Simulation summary

crystal  space group  system  observed  theory  remark  calculated band gap [eV]
tetragonal La2Hf2O5Se2  I4/mmm  (001) in-plane biaxial strain of +1.5%  -  HSE03  -  2.75
tetragonal cobalt distannide  I4/mcm  ε_[100] = +1%, uniaxial  -  LDA  -  0.00
trigonal Al3B3N3SbP2  P31m  (0001) in-plane biaxial strain of +1.5%  -  TASK  -  1.33
MoTlOCl4  C2  -  -  PBEsol+DMFT  -  0.59
monoclinic Ag3AsSSe3  Cm  -  -  HSE06  -  0.83
trigonal intermetallic Nb2Ru3Mo4  P-3m1  -  -  HSE06  -  0.00
tetragonal yttrium tantalate  P-4m2  under 2.5 GPa  YTaO4 (P2/c): optical gap 5.1 eV (at an unstated temperature, from absorption and luminescence, on a powder)  GW (G0W0 from LDA)  -  3.96
monoclinic LiSeAsS  Cm  (100) in-plane biaxial strain of +1%  -  PBEsol  -  0.41
zinc-blende magnesium selenide  F-43m  +1.12% shear deformation between [001] and [110]  unstrained MgSe (zinc blende, F-43m): band gap 4.05 eV (300 K)  HISS+SOC  -  3.91
bcc sulfur hexafluoride  -  under 8 GPa  -  MS2  -  7.86
trigonal Cd2Hg2SSe3  P3m1  -  -  r2SCAN0  -  1.48
monoclinic HgAlInS2Te2  C2  -  -  GW (G0W0 from PBE)  -  1.54
Ba2PtAl  R3m  -  -  HISS  -  0.00
Ca2Sc3S6  C2/m  -  -  r2SCAN+D3(BJ)-ATM  -  0.00
tetragonal silver gallium sulfide  P-4m2  -  AgGaS2 (phase not stated): band gap 2.7 eV (single crystal, approximate)  PBEsol  -  0.48
orthorhombic Hg6ZnCd5Se4Te8  Fmm2  -  -  r²SCAN  doubtful: the gap is so narrow that the bands may be crossed or inverted  0.10
monoclinic niobium pentoxide  C2/m  +2.25% shear deformation between [100] and [010]  Nb2O5 (phase not stated): band gap 3.4 eV (n-type)  DD-r2SCANH  -  5.09
cubic potassium niobate  Pm-3m  -  -  LAK  -  1.98
orthorhombic intermetallic Fe13Ga3  Amm2  -  -  LDA  -  0.00
orthorhombic chlorotrifluoromethane  Cmc21  under 4 GPa  -  LDA  -  6.73
Cl  Cmce  at 6 GPa  -  HSE06+D3  -  4.09
MAX-phase Ta2GaC  -  (0001) in-plane biaxial strain of +2%  -  r²SCAN  -  0.00
tetragonal intermetallic TaAl  P4/mmm  lattice fixed to that of TaRu  unstrained TaAl (phase not stated): band gap 0 eV (metallic, no gap)  PBEsol  -  0.00
hexagonal tin ditelluride  P63mc  ε_[0001] = +3%, uniaxial  -  LDA  -  0.00
orthorhombic intermetallic V6CrRu  Cmmm  -  -  HSE06  -  0.00
rhombohedral magnesium mercury cadmium telluride MgHgCd2Te4  R3m  lattice fixed to that of MgHgZn2Te4  -  HSE06  -  1.41
CoSi4O10  P4/ncc  -  -  DD-r2SCANH  -  3.96
InGaSTe  Ima2  at 4.5 GPa  -  MGGAC  -  0.31
orthorhombic zinc nickel oxide ZnNiO2  Pmmm  -  -  MN15  -  5.46
cubic intermetallic CrCo2Sn  Fm-3m  -  -  HLE17  -  0.00
La4Ru4AlGa  C2  +2.4% biaxial strain in the (100) plane, other dimensions held  -  TASK  -  0.00
tetragonal potassium magnesium fluoride K3Mg2F7  I4/mmm  under biaxial strain of -3% in the (001) plane, other dimensions fixed  -  LAK  -  7.89